Calculated properties

We ran SevenNet-0 (machine-learned potential) on rhombohedral manganese selenide (#166) and found that its volume is 20.0 Å³/atom. Experimentally, MnSe (P63mc) has a volume of 24.70 Å³/atom (diffraction).
We ran PBE on HfNbO4 (P-4m2) (-3.6% uniaxial strain along [110], other dimensions held) and found that its mean distance to the nearest neighbour is 2.035 Å, its shortest distance from Hf to its first shell of neighbours is 2.044 Å and its longest distance from Hf to its first shell of neighbours is 2.044 Å.